[PET-OMat-S (machine-learned potential)] CaCN2 (R-3m), +1.2% uniaxial strain along [11-20]: V/N = 15.0 Å³ per atom; vs experiment: unstrained CaCN2 (R-3m): volume 14.54 Å³/atom (diffraction)
[MACE-MPA-0 (machine-learned potential)] NaCu2Br3 (Cmcm): V/N = 27.3 Å³ per atom
[DFT-PBE] AuLi7O4 (R-3m), external pressure of 16 GPa: V/N = 10.4 Å³ per atom
[GFN1-xTB (tight binding)] Al4PAs2Sb (Pm): V/N = 22.3 Å³ per atom
[MACE-MPA-0 (machine-learned potential)] CoNiGeSi (P2_1/m), (010) plane strained biaxially by -1%: V/N = 12.6 Å³ per atom
[PW91] LiCa2InO4 (P4/mmm): V/N = 13.6 Å³ per atom
[SevenNet-l3i5+D3(BJ) (machine-learned potential)] layered perovskite K2MnF4, uniaxially strained by -1.5% along [110]: V/N = 16.8 Å³ per atom
[DFT-PBEsol] In2Ga3AsN6 (P3m1): V/N = 13.2 Å³ per atom